First-principles data

compound & space group & case & measured & functional & remark & result \\
\hline
KAcS2 & R-3m & - & - & r2SCAN & - & shear modulus 22 GPa; Young's modulus 56 GPa \\
Zn3Al6SiP4Se8 & P2 & - & - & the study of doping limits (r²SCAN, against HSE06's band edges) & - & p-type doping limit relative to the valence band maximum 1.07 eV; n-type doping limit (E$_{CBM}$ − E$_F$) 1.13 eV; lower of the n-type and p-type doping limits 1.07 eV \\
Nb5Se4 & I4/m & (001) surface, slab: large & - & r2SCAN & - & r²SCAN ΔE$_{ads}$(H) -1.22 eV \\
sodium gallium telluride (NaGa$_3$Te$_5$) & P2$_1$3 & - & NaGa3Te5 (filled beta-Mn type, NaGa3Te5 type, R32): bulk modulus = 20.4 GPa (ceramic, 298 K, ultrasonic) & r²SCAN+rVV10 & - & bulk modulus K 33 GPa \\
sodium iridium oxide (NaIrO$_3$) & R$\bar{3}$ & - & - & r2SCAN & - & magnetic moment 0.0 Bohr magnetons per atom \\
niobium platinum boride (Nb$_3$Pt$_2$B$_7$) & P$\bar{3}$m1 & - & - & r2SCAN & - & magnetic moment 0.0 Bohr magnetons per atom \\
HfZr$_{35}$Ni$_{11}$N$_{12}$Po & P1 & - & - & r2SCAN & - & magnetic moment 0.0 Bohr magnetons per atom \\
thallium cadmium beryllium sulfide (Tl$_2$Cd$_{31}$Be$_7$S$_{40}$) & P1 & - & - & r²SCANh & - & calculated band gap E$_g$ 1.1 eV \\
intermetallic ScMnCo$_2$ & Fm$\bar{3}$m & - & - & r2SCAN & - & D$_{calc}$ 6.83 g cm⁻³; E$_{hull}$ (compound itself excluded from the hull) 75 meV/atom; atomisation energy per atom 4.37 eV/atom; DOS at the Fermi level 0.59 per eV per atom \\
Bi$_2$O(SeO$_3$)(SeO$_4$) & C2/c & - & - & HSE06+D3 & - & calculated smallest direct gap 4.22 eV; calculated band gap in the presence of spin-orbit coupling 3.52 eV; D$_{calc}$ 6.77 g cm⁻³; E$_{hull}$ (compound itself excluded from the hull) 36 meV/atom \\
BaSrRhTaO$_6$(1 1 1) slab & F$\bar{4}$3m & - & - & r2SCAN & may be polar & surface energy per unit area 1.6 J m-2 \\
ZnSc$_3$GaAl$_2$O$_{10}$ & P2$_1$/c & - & - & r2SCAN & - & D$_{calc}$ 4.43 g cm⁻³; E$_{hull}$ (compound itself excluded from the hull) 37 meV/atom; atomisation energy per atom 6.22 eV/atom \\